Simulation summary

With r2SCAN+rVV10, we obtain for KSr2PuBr8 (space group P2/m) a cell volume per atom of 37 Å^3/atom. With r²SCAN, we obtain for Nb13Pt3 (space group Amm2) a cell volume per atom of 17 Å^3/atom. Calculations on C10H10F6N2O4 (space group P21/c) with r2SCAN+rVV10 yield a cell volume per atom of 10 Å^3/atom. With r2SCAN+U, we obtain for CaNiF4 (space group I4/mcm) a cell volume per atom of 12 Å^3/atom. Calculations on C10H20CuN2O4 (space group P1) with r2SCAN+rVV10 yield a cell volume per atom of 8 Å^3/atom. Measurements on it find a volume of 8.20 Å³/atom (295 K, diffraction). Calculations on CaBiTaO6 (space group P-31c) with r²SCAN yield a cell volume per atom of 14 Å^3/atom. Calculations on La3RuTe (space group Pnma) with r2SCAN+rVV10 yield a cell volume per atom of 30 Å^3/atom. With r²SCAN, we obtain for MgCuAgZn (space group F-43m) a cell volume per atom of 15 Å^3/atom. With r2SCAN+rVV10, we obtain for Y5InTe4 (space group I4/m) a cell volume per atom of 29 Å^3/atom. Calculations on K9Fe2S7 (space group P213) with r2SCAN+rVV10 yield a cell volume per atom of 27 Å^3/atom. Calculations on C13H12ClNO (space group P21) with r2SCAN+rVV10 yield a cell volume per atom of 9 Å^3/atom. With r²SCAN, we obtain for Sr8IrGa2 (space group C2/m) a cell volume per atom of 36 Å^3/atom. With r²SCAN, we obtain for Ni2RuPd (space group P4/mmm) a cell volume per atom of 12 Å^3/atom. Calculations on Y3Pd2CuAl3 (space group P-62m) with r²SCAN yield a cell volume per atom of 20 Å^3/atom. Calculations on Sr7CaMnTi7O24 (space group R3m) with r2SCAN+U yield a cell volume per atom of 12 Å^3/atom. Calculations on Ti2CrCo (space group P4/mmm) with r²SCAN yield a cell volume per atom of 14 Å^3/atom. With r2SCAN+rVV10, we obtain for CaLa3Y2Se6 (space group C2/m) a cell volume per atom of 26 Å^3/atom. Calculations on LaAtBr2 (space group P21/m) with r2SCAN+rVV10 yield a cell volume per atom of 34 Å^3/atom. Calculations on ScSbSe (space group P4/nmm) with r²SCAN yield a cell volume per atom of 24 Å^3/atom. Calculations on Sc2C (space group R-3m) with r²SCAN yield a cell volume per atom of 18 Å^3/atom. Calculations on Ba3P2S8 (space group P-3m1) with r2SCAN+rVV10 yield a cell volume per atom of 25 Å^3/atom. With r²SCAN, we obtain for V2Co9Al (space group P4/mmm) a cell volume per atom of 11 Å^3/atom. With r2SCAN+rVV10, we obtain for Cs2Hg2UBr6 (space group C2/m) a cell volume per atom of 38 Å^3/atom. With r2SCAN+rVV10, we obtain for C14H16N2S4 (space group C2/c) a cell volume per atom of 10 Å^3/atom.